Calculated properties

We ran PBE on the (11-20) face of hexagonal ordered Hf0.5Zr0.5 (P-6m2, No. 187) (9.7-Å-thick slab) and found that its work function is 3.2 eV.
We ran LDA on ScBi2AlO6 (R3) (remark: doubtful: it includes the strain energy of another functional's geometry) and found that its ΔEf is -2.6 eV/atom.
We ran PBEsol on AlGaB2As4 (P-42m) and found that its ΔEf is 0.0 eV/atom.
We ran PBEsol on a neutral missing Hf atom (VHf) (site 1 of 2) in tetragonal GeHf3O8 (P-4m2, No. 115) (simulation box of 24 atoms) and found that its average nearest-neighbor outward relaxation at the defect site is -0.104 Å and its maximum host-atom displacement is 0.208 Å.
When a sheet of W2Se3Te (P21/m) (1 layer) is calculated with PET-MAD-S 1.6+D3(BJ) (machine-learned potential), the energy of cleavage is 0.4 J m-2.
We ran HSE06@PBE on monoclinic Ge2Sb2S5 (Cm, No. 8) and found that its calculated band gap is 0.4 eV.
We ran PET-OMAD-S (machine-learned potential) on a neutral missing Mo atom (VMo) (site 3 of 5) in monoclinic ordered W0.125Mo0.875N (Cm, No. 8) (32-atom simulation cell, with respect to the elemental phases) and found that its formation energy is 1.3 eV.
We ran r²SCAN on a neutral missing Ti atom (VTi) (site 1 of 2) in monoclinic hafnium zirconium titanium nitride HfZrTi4N6 (C2/m, No. 12) (simulation box of 24 atoms) and found that its D(E) averaged from about 0.4 eV below to about 0.4 eV above EF is 0.335 states/eV per atom.
We ran HSE06@PBE on monoclinic ordered WSe0.5Te1.5 (C2/m, No. 12) and found that its calculated Eg^dir is 1.424 eV.
We ran PBE on a (10-10) surface slab of nickel telluride NiTe2 (around 10 Å in thickness) and found that its work function is 4.7 eV.
We ran vdW-DF-cx on orthorhombic titanium niobium nitride TiNb2N3 (Cmcm, No. 63) and found that its D(E) averaged from about 0.4 eV below to about 0.4 eV above EF is 0.383 states/eV per atom.
When the (100) surface of VS (Pnma) (8.8 Å film) is calculated with SevenNet-0 (machine-learned potential), the E_surf is 1.0 J m-2.
We ran PBE on tetragonal TiCd intermetallic (P4/nmm, No. 129) and found that its D(E) averaged from about 0.2 eV below to about 0.2 eV above EF is 0.651 states/eV per atom and its mean Fermi velocity ⟨vF⟩ is 3.326 10⁵ m/s.
We ran PBEsol on a Te dopant on a Br site (TeBr) in Cs2AgSbBr6 double perovskite (Fm-3m, No. 225) (1-in-18 replacement) and found that its calculated HOMO-LUMO energy gap ΔEHL is 0.000 eV.
We ran PBEsol on trigonal copper indium gallium oxide Cu2InGaO4 (P-3m1, No. 164) and found that its single-crystal elastic constant C33 is 422.9 GPa, its single-crystal elastic constant C44 is 21.92 GPa, its polycrystalline Poisson's ratio ν (Hill average) is 0.367, its longitudinal acoustic velocity (polycrystalline average) is 5.706 km s⁻¹, its transverse elastic wave velocity in the polycrystal is 2.611 km s⁻¹ and its θD from the mean sound velocity is 380.5 K.
When a sheet of HfSSe (P3m1) (2 layers) is calculated with PBE+D3(BJ), the ⟨dNN⟩ is 2.582 Å, the thickness excluding van der Waals radii is 8.988 Å and the average interlayer spacing is 5.954 Å.
We ran rev-vdW-DF2+U on a freestanding sheet of monoclinic manganese iron chloride MnFeCl4 (C2/m, No. 12) (2L) and found that its total magnetic moment per atom is 1.5 μB per atom.
When As substituting for Te (next to 3 Bi) in a sheet of GeBi2Te4 (1 in 16) is calculated with PBE (remark: doubtful), the total spin moment per cell is 0.307 Bohr magnetons and the max. atomic spin moment ms is 0.022 Bohr magnetons.
We ran PBEsol on Cd4P6ICl (C2) and found that its B0 is 50 GPa.
When the (001) face of monoclinic Pt2Ni3 intermetallic (C2/m, No. 12) (8.4-Å-thick slab) is calculated with vdW-DF-cx, the D(E) averaged from about 0.2 eV below to about 0.2 eV above EF is 1.709 states/eV per atom, the spin polarization near the Fermi level is -67.10 % and the max. atomic spin moment ms is 0.829 Bohr magnetons.
We ran r²SCAN on the (110) face of tetragonal Ti2RuCu intermetallic (P4/mmm, No. 123) (4.3-Å-thick slab) and found that its D(E) averaged from about 0.2 eV below to about 0.2 eV above EF is 0.903 states/eV per atom.
Measurements on Fe (Im-3m) find a work function of 4.81 eV ((111) face). When the (111) face of cubic Fe (Fm-3m, No. 225) (3.9-Å-thick slab) is calculated with PBEsol, the work function is 5.3 eV.
We ran HSE03 on the (11-20) face of rhombohedral ordered Ga0.8Al0.2P (R3m, No. 160) (5.8-Å-thick slab) and found that its ionization potential (IP) is 5.8 eV.
In experiments on bulk InSe (rhombohedral, R3m), the smallest direct gap is 1.35 eV. We ran PBE0@PBE on a sheet of γ-InSe (R3m) (1 layer) and found that its calculated Eg^dir is 3.058 eV.
We ran PBE on a Fe dopant on a Sn site (FeSn) in cubic SnO2 (Pa-3, No. 205) (1-in-8 replacement) (remark: doubtful) and found that its substitutional energy is 2.4 eV.
We ran vdW-DF-cx on the (110) face of NaCl-type NaI (6.8-Å-thick slab) and found that its E_surf is 0.3 J m-2.
When the (100) face of tetragonal YNi2B2C (I4/mmm, No. 139) (7.1-Å-thick slab) is calculated with PBE, the E_surf is 2.1 J m-2.
When the (001) face of cubic PtBi2 (13.4-Å-thick slab) is calculated with PBE, the D(E) averaged from about 0.2 eV below to about 0.2 eV above EF is 0.357 states/eV per atom.
When a neutral Pt-on-Ti antisite defect (PtTi) in orthorhombic titanium platinum silicide TiPtSi (Pnma, No. 62) (24-atom simulation cell, with respect to the elemental phases) is calculated with MACE-MPA-0+D3(BJ) (machine-learned potential), the formation energy is 1.8 eV.
We ran PBE on the (100) surface of BaIn4 (I4/mmm) (7.4 Å film) (remark: doubtful: it includes the strain energy of another functional's geometry) and found that its E_surf is 0.4 J m-2.
When a freestanding sheet of tin platinum selenide SnPt2Se6 is calculated with PBEsol, the length of lattice vector a is 3.738 Å, the length of lattice vector b is 19.31 Å, the ⟨dNN⟩ is 2.519 Å, the thickness excluding van der Waals radii is 3.013 Å and the average distance from Pt to its 6 nearest neighbors is 2.502 Å.
We ran PBE+D3(BJ) on a freestanding sheet of monoclinic VSn2S3Se3 (Cm, No. 8) (2L) and found that its ⟨dNN⟩ is 2.513 Å, its thickness excluding van der Waals radii is 9.133 Å and its average interlayer spacing is 5.746 Å.